- alpha-gallium oxide in R-3c: DFT-PBE average volume per atom 10.1 Å³/atom; vs measured: Ga2O3 (C2/m): volume 10.44 Å³/atom (273 K, diffraction)
- ScYBN3 in P3m1: DFT-PBE average volume per atom 10.5 Å³/atom
- Ti3Si in P4_2/n: MACE-MPA-0 (machine-learned potential) average volume per atom 16.2 Å³/atom
- ordered Sn0.25Si0.75C in P3m1: GFN1-xTB (tight binding) average volume per atom 11.7 Å³/atom